Computed values

CaC2 (P-1), started as P-1 (form 2) / HSE06@PBE / calculated E_gap 3.36 eV
SnZrPb2O6 (I4mm) / LAK / calculated E_gap 3.00 eV
WHfSe2Te2 (P3m1) / r2SCAN+rVV10 / calculated E_gap 0.00 eV
t-ZrO2, -0.8% uniaxial strain along [100] / PBEsol / calculated E_gap 3.99 eV [experiment: unstrained ZrO2 (tetragonal, P42/nmc): band gap 5.8 eV]
GaTlSe2, sheet / LDA / calculated E_gap 0.71 eV
ordered Mg0.5Zn0.5O (P3m1) / PBEsol+U+D4 / calculated E_gap 2.64 eV [experiment: Mg0.5Zn0.5O (alloy): band gap 4.5 eV (film)]
InSb3Te6 (R3m) / PBEsol0 (remark: doubtful: the step to a band edge, which was taken from another method's bands, may not hold here) / calculated E_gap 0.54 eV
ordered MoSe0.5Te1.5 (Pm), -1% biaxial strain in the (001) plane / r2SCAN+D3(BJ) / calculated E_gap 0.00 eV
Mo3WSe3Te5 (Pm) / PBE+D3(BJ) / calculated E_gap 0.00 eV
InGaAl2N4 (P3m1), -1% biaxial strain in the (0001) plane / HSEsol / calculated E_gap 2.23 eV
Hf2CaBaO6 (Pm) / PBE / calculated E_gap 3.53 eV
TiBaO3 (Amm2), -2.4% biaxial strain in the (001) plane / PBE0 (remark: doubtful: the step to a band edge, which was taken from another method's bands, may not hold here) / calculated E_gap 4.23 eV [experiment: unstrained TiBaO3 (perovskite, P4mm): band gap 3.3 eV (approximate)]
InLiSe (P4/mmm) / r2SCAN+D3(BJ) / calculated E_gap 0.00 eV
SnBaSTe (Pmm2), on the lattice of BaNiSTe / PBEsol / calculated E_gap 0.00 eV
Al2Mg3S6 (R3) / LAK / calculated E_gap 3.96 eV
Ga3Al3P2As4 (P3m1), +1.12% shear strain between [1-100] and [0001] / GLLB-SC / calculated E_gap 1.80 eV
GeC (P63mc), on the lattice of SiC / GW (G0W0@PBEsol) / calculated E_gap 3.06 eV
HfSi7C8 (P3m1) / SCAN / calculated E_gap 1.18 eV
InGa5N6 (P3m1) / HSE06@PBE / calculated E_gap 1.95 eV
AlGa2InP4 (Cm) / HSE06@PBE / calculated E_gap 2.04 eV
M'-TaYO4 / PBEsol / calculated E_gap 3.97 eV [experiment: optical gap 5.1 eV (at an unstated temperature, from absorption and luminescence, on a powder)]
ordered HgS0.5Te0.5 (P-4m2), +1.5% uniaxial strain along [001], other dimensions held / r2SCAN+rVV10 / calculated E_gap 0.00 eV
CuZr (Pm-3m), +1.6% uniaxial strain along [110], other dimensions held / PBE / calculated E_gap 0.00 eV
WZrO4 (Pc) / r2SCAN / calculated E_gap 0.00 eV
Mg3SeTe2 (C222) / HSE06@PBE / calculated E_gap 1.93 eV
ordered Sn0.75Ge0.25O2 (P2), +2% uniaxial strain along [010] / HSE06@PBE / calculated E_gap 2.95 eV
delafossite InCuO2 (R-3m), -2% uniaxial strain along [0001] / PBE / calculated E_gap 0.35 eV
MoHf3N2 (Cc), on the lattice of Hf3ZrN2 / LDA / calculated E_gap 0.00 eV
Ga6AsN5 (P31m), +2.4% biaxial strain in the (0001) plane, other dimensions held / HSE06@PBE / calculated E_gap 1.76 eV
Al5In2N7 (I-4m2), on the lattice of In2Ga5N7 / PBEsol / calculated E_gap 1.43 eV
HgMg3S2Se2 (P3m1), -3% biaxial strain in the (11-20) plane, other dimensions held / HSE06@PBE / calculated E_gap 2.21 eV
CaSnHfTiO6 (F-43m) / LAK / calculated E_gap 2.87 eV